Formula  Symmetry  Case  Functional  Remark  Result  experimental value
ilmenite-type ZnSnO3  R-3  +3% biaxial strain in the (0001) plane  GGA-PBEsol  doubtful  static dielectric constant 18  -
orthorhombic lanthanum tantalate  -  -3.6% (010) biaxial strain  RS-DDH+SOC  -  theoretical smallest direct gap 5.824 eV  -
VCu₃S₃Se  R3m, no. 160  -  PET-MAD-S 1.6 (machine-learned potential)  -  shear modulus (Hill average) 24.92 GPa; Young's modulus (Hill average) 63.15 GPa; elastic constant C11 74.86 GPa; elastic constant C12 25.84 GPa; elastic constant C13 33.34 GPa; elastic constant C33 71.45 GPa  -
Ag₃AuLa₂  Pmm2, no. 25  P = 1 GPa  vdW-DF-cx  -  volume 23 Å³ per atom  -
In₂SeS  R3m, no. 160  -  PBEsol on HSE06 bands + spin-orbit coupling  -  electron mobility at 300 K (mean over directions) 719.7 cm²/(V s); electron mobility at 300 K (in the basal plane) 624.8 cm²/(V s); electron mobility at 300 K (along c) 909.7 cm²/(V s); hole mobility at 300 K (mean over directions) 90.83 cm²/(V s); hole mobility at 300 K (in the basal plane) 30.03 cm²/(V s); hole mobility at 300 K (along c) 212.4 cm²/(V s)  -
SnLiKS₂  C2/m, no. 12  P = 2 GPa  HSE  -  lattice constant a 14.77 Å; lattice constant b 3.916 Å; lattice constant c 8.628 Å; density 3.107 g/cm³; mean distance to the nearest neighbour 2.527 Å; shortest distance from K to its first shell of neighbours 3.080 Å  -
MnP-type platinum silicide  -  uniaxial strain ε = +1% along [001]  GGA-PBEsol  -  volume 15 Å³ per atom  unstrained PtSi (Pnma): volume = 14.79 Å³/atom (diffraction)
Sc2ZrPt3  Immm  -  AM05  doubtful: it includes the strain energy of another functional's geometry  formation energy -1.1 eV per atom  -
TaGaSeCl4  C2  -  rVV10  -  volume 27 Å³ per atom  -
MgAuZn2Se4  I-42m  +1.2% biaxial strain in the (001) plane  r²SCAN  without LO-TO splitting  highest zone-center phonon frequency 284 cm⁻¹  -
LiC₂N₃  Cmcm, no. 63  -  r²SCAN+D3(BJ)  doubtful  hole mass (harmonic mean over directions) 2.479 m_e  -
YGa3  Pm-3m  -  r²SCAN  -  bulk modulus 73 GPa  -